DFT results

Calculations on beryllium-site germanium (Ge_Be) in β-beryllium oxide (on 1 of 16 sublattice sites) with HSE06 yield a calculated largest gap near EF of 4.612 eV and a calculated HOMO-LUMO gap of 4.612 eV. As measured, undoped BeO (wurtzite, P63mc) has a band gap of 10.6 eV.